{"compound": "monoclinic BaSrCaTeO6", "space_group": "Cm, #8", "method": "r2SCAN meta-GGA", "ΘD (elastic) [K]": 330.7}
{"compound": "orthorhombic Ag3Al", "space_group": "Pmm2, #25", "method": "MS-B86bl", "remark": "doubtful", "average band velocity magnitude at EF [10⁵ m/s]": 8.836}
{"compound": "trigonal BaTiP2S8", "space_group": "P-3, #147", "system": "under biaxial strain of +3% in the (0001) plane", "method": "DFT (PBEsol)", "remark": "doubtful", "εs": 31.1}
{"compound": "monoclinic Sc6AlGaSi4", "space_group": "C2/m, #12", "method": "r2SCAN meta-GGA", "lowest zone-center optical phonon frequency (negative if imaginary) [cm⁻¹]": 94.53}
{"compound": "tetragonal Fe2Sb", "space_group": "P4/nmm, #129", "method": "WC", "N(E) within ~0.4 eV of EF [states/eV per atom]": 0.809, "spin polarization near the Fermi level [%]": -28.54, "highest spin moment of any atom [μB]": 2.517}
{"compound": "RhClI2", "space_group": "C2/m", "method": "rVV10", "hole effective mass (harmonic mean over directions) [m0]": 1.537, "GH [GPa]": 9.55, "isotropic Young's modulus in the Voigt–Reuss–Hill (VRH) scheme [GPa]": 25.12, "Poisson's ratio (Hill)": 0.315}
{"compound": "rhombohedral MgCN2 (magnesium carbodiimide)", "space_group": "R-3m, #166", "method": "vdW-DF3-opt1", "volume [Å3/atom]": 10.8}
{"compound": "rhombohedral InGa4P5", "space_group": "R3m, #160", "method": "PET-MAD-S 1.6+D3(BJ) (machine-learned potential)", "ΔHf [eV/atom]": -0.46}
{"compound": "tetragonal K2TeCl4", "space_group": "I4/mmm, #139", "method": "DFT (PBEsol)", "εs": 7.3}
{"compound": "BaZnF4", "space_group": "Cmcm", "method": "r2SCAN meta-GGA", "ΔHf [eV/atom]": -3.39}
{"compound": "monoclinic NbP2 (niobium diphosphide)", "space_group": "C2/m, #12", "method": "HSE06 hybrid DFT", "volume [Å3/atom]": 15.7}
{"compound": "orthorhombic Ca4MgTe4S", "space_group": "Immm, #71", "method": "DFT (PBEsol)", "mean clamped-ion dielectric constant": 6.819, "direction-averaged n(0)": 2.611}
{"compound": "orthorhombic InSbS3", "space_group": "Cmc21, #36", "method": "r²SCAN+rVV10", "calculated E_gap [eV]": 0.80}
{"compound": "NaLiCdO2", "space_group": "C2/m", "method": "r2SCAN meta-GGA", "remark": "without LO-TO splitting", "highest optical phonon frequency at Γ [cm⁻¹]": 559}
{"compound": "tetragonal Co2HfGa", "space_group": "P4/mmm, #123", "method": "HSE12", "volume [Å3/atom]": 13.3}
{"compound": "rhombohedral Al2Ga3P4Sb", "space_group": "R3m, #160", "method": "DFT (PBEsol)", "lowest zone-center optical phonon frequency (negative if imaginary) [cm⁻¹]": 43.17}
{"compound": "CdHg2In3Sb3S3", "space_group": "Cm", "method": "DFT (PBEsol)", "B0 [GPa]": 45}
{"compound": "Nb2Se3", "space_group": "P21/m", "method": "HSE06 hybrid DFT", "calculated E_gap [eV]": 0.00, "experiment": "band gap 0 eV (a metal, no gap)"}
{"compound": "orthorhombic Ag2CdTiS2Te2", "space_group": "Fmm2, #42", "method": "HISS", "calculated lowest direct band-gap energy E_dir [eV]": 1.433}
{"compound": "tetragonal Cs2CuAuBr6", "space_group": "I4/mmm, #139", "method": "DFT (PBEsol)", "remark": "doubtful", "εs": 18.0}
{"compound": "LaRu", "space_group": "P63/mmc", "method": "r2SCAN meta-GGA", "ρ(300 K) [μΩ cm]": 13.7}
{"compound": "ZrS2", "space_group": "R-3m", "system": "+0.5% biaxial strain in the (0001) plane", "method": "HSE06+D3(BJ)", "remark": "without LO-TO splitting", "highest optical phonon frequency at Γ [cm⁻¹]": 368, "experiment": "unstrained ZrS2 (P-3m1): highest zone-centre phonon 335 cm⁻¹ (Raman at room temperature)"}
{"compound": "orthorhombic Pd3Ga2B", "space_group": "Pmm2, #25", "method": "DFT (PBEsol)", "N(E) within ~0.2 eV of EF [states/eV per atom]": 0.330, "GH [GPa]": 47.38, "isotropic Young's modulus in the Voigt–Reuss–Hill (VRH) scheme [GPa]": 129.8, "Drude plasma energy ħω_p averaged over directions [eV]": 5.403, "bulk resistivity × MFP, directional mean [10⁻¹⁶ Ω m²]": 12.21, "Poisson's ratio (Hill)": 0.370}
{"compound": "tetragonal NiAgIn4", "space_group": "P4/mmm, #123", "system": "under an applied pressure of 6 GPa", "method": "HISS", "remark": "without LO-TO splitting", "highest optical phonon frequency at Γ [cm⁻¹]": 216}
{"compound": "tetragonal KRbNa2S2", "space_group": "P4mm, #99", "method": "WC", "c13 [GPa]": 18.90, "c33 [GPa]": 40.06, "c44 [GPa]": 11.18, "Poisson's ratio (Hill)": 0.277, "longitudinal sound velocity vl (polycrystalline) [km s⁻¹]": 4.146, "transverse elastic wave velocity in the polycrystal [km s⁻¹]": 2.301}
{"compound": "Ca2SnO4", "space_group": "I4/mmm", "method": "HSE06 hybrid DFT", "volume [Å3/atom]": 13.7, "experiment": "Ca2SnO4 (Pbam): volume 13.02 Å³/atom (diffraction)"}
{"compound": "rhombohedral Ga7AlSb8", "space_group": "R3m, #160", "method": "DFT (PBEsol)", "ΔHf [eV/atom]": -0.12}
{"compound": "RbHS", "space_group": "Cmcm", "system": "at 6 GPa", "method": "r2SCAN meta-GGA", "lowest zone-center optical phonon frequency (negative if imaginary) [cm⁻¹]": -154.9, "mean clamped-ion dielectric constant": 3.301, "direction-averaged n(0)": 1.817}
{"compound": "hexagonal F (elemental fluorine)", "space_group": "P63/m, #176", "method": "r²SCAN+D3(BJ)", "remark": "without LO-TO splitting", "highest optical phonon frequency at Γ [cm⁻¹]": 1041}
{"compound": "trigonal ScAlWO6", "space_group": "P-31c, #163", "method": "r2SCAN meta-GGA", "me* [m0]": 2.36}
{"compound": "trigonal Ta2Nb2CN", "space_group": "P-3m1, #164", "method": "HSE06 hybrid DFT", "B0 [GPa]": 272}
{"compound": "CsRbKIrBr6", "space_group": "F-43m", "method": "DFT (PBEsol)", "ΔHf [eV/atom]": -1.28}